Simulation summary

tetragonal W₂IrCo [I4/mmm] by DFT (PBEsol) (remark: without LO-TO splitting) => top zone-centre optical mode 237 1/cm
tetragonal ordered Mg₀.₈Zn₀.₂Te [I4̄m2] by PET-OMat-S (machine-learned potential) (remark: without LO-TO splitting) => top zone-centre optical mode 282 1/cm
tetragonal BaSnN₂ [P4/nmm] by HISS (remark: without LO-TO splitting) => top zone-centre optical mode 681 1/cm
PbPtO4 [I41md] by hybrid DFT (HSE06) (remark: without LO-TO splitting) => top zone-centre optical mode 760 1/cm
trigonal ordered In₁.₅Ga₀.₅BSb₃ [P3m1] by PET-OMat-S+D3(BJ) (machine-learned potential) (remark: without LO-TO splitting) => top zone-centre optical mode 557 1/cm
tetragonal Al₂BSb₃ [I4̄m2] by DFT (PBEsol) (remark: without LO-TO splitting) => top zone-centre optical mode 498 1/cm
rhombohedral InBSb₂ [R3m] by SevenNet-l3i5 (machine-learned potential) (remark: without LO-TO splitting) => top zone-centre optical mode 520 1/cm
tetragonal Hf₃Co [P4/mmm] by DFT (PBEsol) (remark: without LO-TO splitting) => top zone-centre optical mode 147 1/cm
orthorhombic SrZnInAl₂ [Imm2] by PET-OMAD-S (machine-learned potential) (remark: without LO-TO splitting) => top zone-centre optical mode 312 1/cm
rhombohedral BaB₂HfO₆ [R3̄] by DFT (r2SCAN) (remark: without LO-TO splitting) => top zone-centre optical mode 1264 1/cm
tetragonal Ta₂RuAlN₂ [P4/nmm] by PET-MAD-S 1.6 (machine-learned potential) (remark: without LO-TO splitting) => top zone-centre optical mode 619 1/cm
cubic NbMnRuIr [F4̄3m], +1% biaxial strain in (111), no Poisson relaxation by DFT (r2SCAN) (remark: without LO-TO splitting) => top zone-centre optical mode 231 1/cm
cubic Ir₂CuSn [Fm3̄m] by hybrid DFT (HSE06) (remark: without LO-TO splitting) => top zone-centre optical mode 203 1/cm
tetragonal ordered Ba₀.₂₅Ca₀.₇₅Se [P4/mmm] by DFT (PBEsol) (remark: without LO-TO splitting) => top zone-centre optical mode 228 1/cm
rhombohedral ordered SrS₀.₂₅Se₀.₇₅ [R3̄m] by PET-MAD-S 1.6 (machine-learned potential) (remark: without LO-TO splitting) => top zone-centre optical mode 251 1/cm
triclinic ordered AgMgInTe₀.₅Se₂.₅ [P1] by PET-OMat-S (machine-learned potential) (remark: without LO-TO splitting) => top zone-centre optical mode 279 1/cm
trigonal Rb₂LiIrI₆ [P3̄m1], external pressure of 2 GPa by PET-OMAD-S (machine-learned potential) (remark: without LO-TO splitting) => top zone-centre optical mode 278 1/cm
AuBrCl [P21/m] by rVV10 (remark: without LO-TO splitting) => top zone-centre optical mode 227 1/cm
rhombohedral Pb₆ZnS₂Se₅ [R3m] by DFT (r2SCAN) (remark: without LO-TO splitting) => top zone-centre optical mode 255 1/cm
trigonal PdAuNiSn₂ [P3m1], (101̄0)-plane biaxial strain: +0.5% by MACE-MPA-0 (machine-learned potential) (remark: without LO-TO splitting) => top zone-centre optical mode 193 1/cm
tetragonal ordered CsNa₀.₅Li₀.₅Te [P4̄m2] by DFT (PBEsol) (remark: without LO-TO splitting) => top zone-centre optical mode 260 1/cm
hexagonal CaO [P6₃/mmc] by DFT-LDA (remark: without LO-TO splitting) => top zone-centre optical mode 400 1/cm [experiment: CaO (Fm-3m): highest zone-centre phonon = 295 cm⁻¹ (infrared dielectric response)]
tetragonal CuMn₂InTe₄ [I4̄2m] by DFT (r2SCAN) (remark: without LO-TO splitting) => top zone-centre optical mode 192 1/cm
CsLiMnTe2 [I-4m2], -0.8% biaxial strain in the (001) plane by DFT (PBEsol) (remark: not the ground state; without LO-TO splitting) => top zone-centre optical mode 329 1/cm
tetragonal TiSiO₄ [I4̄m2] by r2SCAN+D3(BJ)-ATM (remark: without LO-TO splitting) => top zone-centre optical mode 815 1/cm
monoclinic Ag₂HgSiSeTe₃ [Cm] by DFT (r2SCAN) (remark: without LO-TO splitting) => top zone-centre optical mode 408 1/cm
trigonal ZrWSSe₃ [P3m1] by r2SCAN+rVV10 (remark: without LO-TO splitting) => top zone-centre optical mode 367 1/cm
tetragonal ordered Mg₀.₅Cd₀.₅PbP₂ [I4̄] by DFT (r2SCAN) (remark: without LO-TO splitting) => top zone-centre optical mode 355 1/cm
rhombohedral ordered Mg₀.₅Hg₀.₅S [R3̄m] by SG4 (remark: without LO-TO splitting) => top zone-centre optical mode 383 1/cm
zircon-type ScVO₄ [I4₁/amd], external pressure of 2 GPa by hybrid DFT (HSE06) (remark: without LO-TO splitting) => top zone-centre optical mode 974 1/cm [experiment: ScVO4 (I41/amd) at ambient pressure: highest zone-centre phonon = 914.2 cm⁻¹ (powder, Raman)]
cubic ordered RbMg₀.₅Cd₀.₅F₃ [Fm3̄m], (001)-plane biaxial strain: +2.25% by DFT (r2SCAN) (remark: without LO-TO splitting) => top zone-centre optical mode 481 1/cm
TaS2 [R-3m], +2.25% shear strain between [11-20] and [1-100] by rev-vdW-DF2 (remark: without LO-TO splitting) => top zone-centre optical mode 375 1/cm [experiment: unstrained TaS2 (2H, P63/mmc): highest zone-centre phonon = 400 cm⁻¹ (Raman spectroscopy)]